GaAl3P3As (Pmm2), Sn substituting for Ga, 1 in 4; DFT-PBEsol (remark: doubtful: it includes the strain energy of another functional's geometry); substitution energy E_sub: 1.48 eV
Cu2 Ga1 O4 Sc1 (P-3m1), neutral Ga-site vacancy, relative to the pure elements, supercell of 32 atoms; DFT-PBE; defect formation energy: 6.15 eV
Ge1 Sb2 Se2 Te2 (R3m), freestanding sheet, 2L; rev-vdW-DF2; mean NN distance: 2.873 angstrom; out-of-plane distance between the outermost atoms: 24.12 angstrom; mean interlayer distance: 13.41 angstrom
θ-TaN (P-6m2), neutral Ta vacancy, 36-atom cell, N-rich; DFT-PBEsol; defect formation energy: 1.09 eV
gray tin (Sn), (110) slab, 11.5 Å film with H-terminated surfaces; DFT-PBEsol; slab thickness between the outermost non-H nuclei: 9.117 angstrom; shortest distance between non-H atoms: 2.800 angstrom
AgCu2AuSn2 (I4mm), (100) surface, 6.3 Å film; DFT-PBE (remark: doubtful); density of electronic states g(E) within roughly 0.2 eV on either side of the Fermi level: 0.409 states/eV per atom
B2 Ga4 P5 Sb1 (P3m1), neutral Ga-site vacancy (site 1 of 4), relative to the pure elements, supercell of 36 atoms; r2SCAN+D3(BJ)-ATM; defect formation energy: 2.60 eV
Ge2 Sb4 Se3 Te5 (Cm); rev-vdW-DF2; calculated band gap: 0.32 eV
Pb2 S1 Se1 (11-20) (R-3m), d_slab = 6.5 Å; HSE03 (remark: doubtful: the step to a band edge, which was taken from another method's bands, may not hold here); calculated band gap: 0.00 eV [experimental value: bulk PbS0.5Se0.5 (alloy, Fm-3m): band gap 0.33 eV (300 K)]
Ag2 Cs1 K1 O2 (Immm); AM05; average electron effective mass: 0.49 m₀
Rh3 Te2 (100) (Cmcm), d_slab = 5.5 Å; DFT-PBEsol; mean NN distance: 2.581 angstrom; film thickness (nucleus to nucleus): 4.019 angstrom; shortest interatomic distance: 2.539 angstrom
VNbSe4 (P-6m2), neutral V vacancy, 24-atom cell; PBE+D3(BJ); avg. 1NN radial relaxation around the defect (+ outward, − inward): -0.007 angstrom; maximum change in position of a host atom: 0.075 angstrom
C1 Mo1 W1 (P21212); r2SCAN+rVV10; density of electronic states g(E) within roughly 0.4 eV on either side of the Fermi level: 0.493 states/eV per atom
In1 N5 Sc3 Y1 (110) (I4mm), d_slab = 9.2 Å; DFT (LDA) (remark: doubtful: it includes the strain energy of another functional's geometry); specific surface energy: 1.20 J m-2
Be6 Co2 Fe1 Mn1 Zn6 (I-42m); DFT (LDA); calculated density: 6.860 g cm⁻³; mean NN distance: 2.379 angstrom; lattice constant a: 4.919 angstrom; cell length c: 13.51 angstrom; mean Mn–neighbor distance (12 nearest neighbors): 2.484 angstrom; mean Fe–neighbor distance (12 nearest neighbors): 2.479 angstrom
BaMn2Sb2 (I4/mmm), (101) surface, 8.4 Å film; DFT-PBEsol (remark: not the ground state); specific surface energy: 0.59 J m-2
Hf1 Ni3 (0001) (R-3m), d_slab = 6.3 Å; DFT-PBEsol; calculated band gap: 0.00 eV
Ge4STe3 (Pm); r2SCAN+rVV10; calculated band gap: 0.22 eV
Pb4 Se5 Sn1 (C2/m); hybrid DFT (HSE06); calculated max. energy gap near EF: 0.432 eV; calculated energy gap between occupied and unoccupied states: 0.432 eV
bcc W (111), d_slab = 4.6 Å; DFT (LDA) (remark: doubtful); density of electronic states g(E) within roughly 0.2 eV on either side of the Fermi level: 0.608 states/eV per atom
Al1 Ga1 In2 S6 (R3); DFT-PBE; harmonic average of the effective mass of holes over crystal directions: 0.670 m₀; enthalpy of mixing ΔH_mix from the R3c end members InGaS3 and InAlS3: 1.124 meV/atom
antifluorite Be2B (Fm-3m), (111) surface, 13.2 Å film; RPBE; work function: 4.27 eV
Al1 As1 In3 Sb3 (R3m); DFT (r2SCAN) (remark: doubtful: it includes the strain energy of another functional's geometry); enthalpy of mixing ΔH_mix from the P-43m end members In4Sb3As and Al4Sb3As: 6.283 meV/atom
delafossite LaCuO2 (R-3m); DFT-PBEsol; enthalpy of formation: -2.29 eV per atom
Bi1 Cl2 Cu1 S1 (100) (Cmcm), d_slab = 6.0 Å; PET-MAD-S 1.6 (machine-learned potential); specific surface energy: 0.42 J m-2
stannite-type Cu2ZnSnS4, neutral Cu-site vacancy, relative to the pure elements, supercell of 32 atoms; DFT (LDA); defect formation energy: 0.86 eV
WC-type NbN (11-20), d_slab = 10.2 Å; DFT (LDA); mean NN distance: 2.142 angstrom; film thickness (nucleus to nucleus): 8.575 angstrom; shortest interatomic distance: 2.034 angstrom
zinc-blende InSb (F-43m), (110) surface, 9.4 Å film; DFT-PBEsol; conduction band minimum below the vacuum level: 3.71 eV [experimental value: electron affinity 4.59 eV (single crystal, (110) face, photoelectric threshold minus gap)]
Mg1 Nb1 O6 Ta1 (P-421m); r2SCAN+D3(BJ)-ATM; calculated max. energy gap near EF: 2.844 eV; calculated energy gap between occupied and unoccupied states: 2.844 eV
Al1 As2 Ga1 In4 Li8 (C2/m); DFT-PBEsol; enthalpy of formation: -0.31 eV per atom
C1 N2 Nb2 Ti1 (010) (Imm2), d_slab = 8.7 Å; DFT-PBEsol; specific surface energy: 1.69 J m-2
K (Im-3m), (001) surface, 7.8 Å film; AM05 (remark: doubtful); density of electronic states g(E) within roughly 0.2 eV on either side of the Fermi level: 0.919 states/eV per atom